DFT results

r²SCAN predicts that orthorhombic titanium molybdenum nitride (TiMoN2) in Pmmn, orthorhombic has a bulk modulus B0 of 331 GPa.
r²SCAN predicts that orthorhombic lithium copper manganese telluride (LiCu2Mn6Te9) in Imm2, orthorhombic has a bulk modulus B0 of 41 GPa.
GGA-PBEsol predicts that SrRhGa2Al4 in P4/mmm has a bulk modulus B0 of 84 GPa.
r²SCAN gives rhombohedral magnesium titanium nitride (Mg2Ti3N5) in R-3m, rhombohedral a bulk modulus B0 of 231 GPa.
r²SCAN predicts that orthorhombic manganese scandium gallium sulfide (MnScGaS4) in Pnma, orthorhombic has a bulk modulus B0 of 71 GPa.
r²SCAN predicts that rhombohedral Mg4Zr12C3N13 in R-3m, rhombohedral has a bulk modulus B0 of 237 GPa.
r²SCAN gives pyrite-type NiS2 in Pa-3 a bulk modulus B0 of 94 GPa. Experimentally, it has a bulk modulus of 109 GPa (vaesite, linear P-V fit to 4 GPa, static compression).
r²SCAN predicts that AlB2-type vanadium diboride has a bulk modulus B0 of 297 GPa. Experimentally, it has a bulk modulus of 262 GPa (high-pressure X-ray diffraction).
r²SCAN predicts that MgZr4N6 in C2/m has a bulk modulus B0 of 196 GPa.
r²SCAN predicts that trigonal titanium tin oxide (TiSnO3) in P-31c, trigonal has a bulk modulus B0 of 32 GPa. As measured, TiSnO3 (R-3) has a bulk modulus of 23 GPa (synchrotron powder diffraction in a diamond anvil cell to 19 GPa).
r²SCAN+rVV10 gives rhombohedral Co2Ge3Te3 in R-3, rhombohedral a bulk modulus B0 of 95 GPa.
r²SCAN predicts that orthorhombic SnGe2N2 in Cmc21, orthorhombic has a bulk modulus B0 of 69 GPa.